Computed values

formula  symmetry  system  method  remark  result  experimental value
orthorhombic CoVO4  Cmmm  (100) in-plane biaxial strain of +2%  LAK  -  density of electronic states g(E) within roughly 0.2 eV on either side of the Fermi level 0.287 states/eV per atom  -
hexagonal TiWN2  P-6m2  +2% equibiaxial strain in (0001), other strain components zero  r²SCAN  doubtful: the average over energy may be far from the value at the Fermi level itself, and can even change the other way  density of electronic states g(E) within roughly 0.2 eV on either side of the Fermi level 0.428 states/eV per atom  -
SbVSe4  P-6m2  -  PBE+D3(BJ)  -  volume per atom 22.3 Å3/atom  -
trigonal ordered MoS0.5Se0.5Te  P3m1  -  LAK  doubtful: it includes the strain energy of another functional's geometry  formation energy per atom -0.44 eV/atom  -
Co2SiO4  Fd-3m  -1.5% biaxial strain in the (001) plane  SevenNet-l3i5 (machine-learned potential)  -  volume per atom 9.9 Å3/atom  unstrained Co2SiO4 (Pnma): volume 10.62 Å³/atom (diffraction)
monoclinic CoPt3Si4  Pm  +1.5% equibiaxial strain in (001), other strain components zero  r²SCAN  -  mean distance to the closest neighbouring atom 2.368 Å; minimum distance from Co to its nearest neighbors 2.327 Å; maximum first-shell bond length around cobalt 2.911 Å  -
orthorhombic ordered Sn0.5Ge0.5N  Ima2  (010) in-plane biaxial strain of -1.5%  PBE0@PBE  -  calculated minimum direct band gap 2.679 eV  -
trigonal Ag3In  P-3m1  (0001) in-plane biaxial strain of -2.4%  PET-OMat-S (machine-learned potential)  -  volume per atom 19.1 Å3/atom  unstrained Ag3In (Pm-3m): volume 17.79 Å³/atom (diffraction)